Computed values

At the PBEsol+DMFT level, trigonal Pd3PtAg2S6 [P-3m1, #164] shows a largest screened d-shell local moment in the paramagnetic phase of 0.000 μ_B and a highest instantaneous on-site magnetic moment of the d electrons of 0.862 μ_B.
According to GLLB-SC, tetragonal Sc2GaN3 [I4/mmm, #139] ((001) in-plane biaxial strain of -1%) has a calculated lowest direct band-gap energy E_dir of 1.963 eV.
According to hybrid DFT (HSE06), monoclinic Cs2AuGaH6 [Cm, #8] (remark: doubtful: it relaxed to a cell whose proportions differ from the given one's by over 8%) has a volume per atom of 22 A^3/atom.
According to PET-MAD-S 1.6 (machine-learned potential), rhombohedral ordered Mg0.2Zn0.8Se [R3m, #160] has a volume per atom of 23 A^3/atom.
At the hybrid DFT (HSE06) level, TaNbAl4 [F-43m] shows an average DOS within approximately ±0.2 eV of the Fermi level of 0.533 states/eV per atom.
In the lab, Cd0.75Hg0.25Te (alloy, F-43m) shows an optical gap of 1.03 eV (film, electrodeposited, annealed at 300 C, optical absorption). According to hybrid DFT (HSE06), cubic ordered Cd0.75Hg0.25Te [P-43m, #215] has a calculated band gap of 1.1 eV.
According to DFT (r2SCAN), Mg4ZnS3Se2 [R3m] (+0.5% biaxial strain in the (0001) plane) has an a-axis length of 4.064 Å, a length of lattice vector c of 49.40 Å, a ρ_calc of 2.938 g/cc, a mean NN distance of 2.445 Å, a smallest first-neighbour distance of sulfur of 2.337 Å and a d_max from S to its first coordination shell of 2.472 Å.
At the DFT (PBEsol) level, orthorhombic ScAlRh2 [Immm, #71] shows an average DOS within approximately ±0.4 eV of the Fermi level of 0.226 states/eV per atom and a highest phonon frequency at q = 0 for the cell used in the calculation of 338.6 cm-1.
According to DFT-LDA, tetragonal KSr2NSe [P4/mmm, #123] has a formation energy from the elements of -1.2 eV atom⁻¹.
When unstrained Ba2LaRuO6 (P-1) is measured, the volume is 15.59 Å³/atom (diffraction). At the SevenNet-0 (machine-learned potential) level, rhombohedral Ba2LaRuO6 [R-3, #148] ((0001) in-plane biaxial strain of -0.75%) (remark: not the ground state) shows a volume per atom of 16 A^3/atom.
According to SCAN, tetragonal Pt8B3C [P422, #89] (lattice parameters set to Fe8B3C values) has a calculated band gap of 0.0 eV.
According to DFT (PBEsol), fct CoPt (+2.4% strain applied along the [110] axis) (remark: without LO-TO splitting) has a highest Γ-point phonon frequency of 222 cm-1.
At the r2SCAN+D3(BJ) level, trigonal Ba3SrTaNbO9 [P3m1, #156] shows a mean high-frequency relative permittivity of 4.193, a mean long-wavelength refractive index of 2.048 and an optical anisotropy Δn (ne − no) of -0.062.
At the BLYP level, tetragonal LaAgSb2 [P4/nmm, #129] shows an average DOS within approximately ±0.2 eV of the Fermi level of 0.272 states/eV per atom.
At the DFT (r2SCAN) level, monoclinic HgPb2ICl3 [Cm, #8] shows a conduction-band effective mass of 0.34 m0.
According to DFT (r2SCAN), rhombohedral Fe3Mo3Ge2 [R32, #155] (remark: doubtful: two programs disagree under PBEsol) has a net magnetization of 0.9 μB per atom.
Experiment gives AgAlO2 (Pna21) an optical gap of 2.8 eV (give or take 0.1, at an unstated temperature, by diffuse reflectance, on a powder). According to evGW@r2SCAN, β-silver aluminate (+4.5% strain applied along the [001] axis) has a calculated band gap of 3.1 eV.
At the DFT (r2SCAN) level, GaAl3PAs3 [Cm] (-1.5% biaxial strain in the (010) plane, other dimensions held) shows a mean NN distance of 2.388 Å, a smallest first-neighbour distance of phosphorus of 2.352 Å and a d_max from P to its first coordination shell of 2.381 Å.
At the MACE-MPA-0 (machine-learned potential) level, Ag3InSnBi [R3] (remark: doubtful; without LO-TO splitting) shows a highest Γ-point phonon frequency of 165 cm-1.
At the PET-OMAD-S (machine-learned potential) level, orthorhombic Nb4Au [Fmmm, #69] shows a formation energy from the elements of -0.1 eV atom⁻¹.
At the BEEF-vdW level, NbFeCoSi [F-43m] shows a formation energy from the elements of -0.4 eV atom⁻¹.
According to DFT-LDA, tetragonal MoPt2Au [P4/mmm, #123] (lattice parameters set to MoPt2Cu values) has an average DOS within approximately ±0.2 eV of the Fermi level of 0.485 states/eV per atom and an avg. Fermi velocity vF of 5.581 10⁵ m/s.
According to DFT (r2SCAN), monoclinic Y4ZrTa3As4 [C2/m, #12] has a volume per atom of 21 A^3/atom.
According to DFT (PBEsol), MgInGaHfO6 [R3] has a conduction-band effective mass of 0.33 m0.
At the evGW0@PBEsol level, monoclinic Na2BiSbSe4 [P2/m, #10] shows a calculated lowest direct band-gap energy E_dir of 1.690 eV.
At the DFT (PBEsol) level, monoclinic Ag2AcScSe4 [P2/m, #10] shows a volume per atom of 24 A^3/atom.
According to HSEsol, monoclinic MnFeNi10 [C2/m, #12] has a volume per atom of 11 A^3/atom.
According to r2SCAN+rVV10, tetragonal SrNbO3 (remark: doubtful: it includes the strain energy of another functional's geometry) has a formation energy from the elements of -3.1 eV atom⁻¹.
At the DFT (PBEsol) level, monoclinic ordered Rb0.5Cs0.25K0.25AgS [C2/m, #12] shows a volume per atom of 26 A^3/atom.
At the DFT (r2SCAN) level, NbRu2Cu [P4/mmm] shows a formation energy from the elements of -0.1 eV atom⁻¹.
According to r2SCANh, Cs2OsO2Br4 [C2/m] has a volume per atom of 33 A^3/atom.
At the DFT (r2SCAN) level, rhombohedral CdB2PbO6 [R-3, #148] ((10-10) biaxial strain, ε∥ = +2.4%, ε⊥ = 0) shows an elastic strain energy of 11.06 meV atom⁻¹ and an average of the two in-plane principal stresses (tension taken as positive) of 6.120 GPa.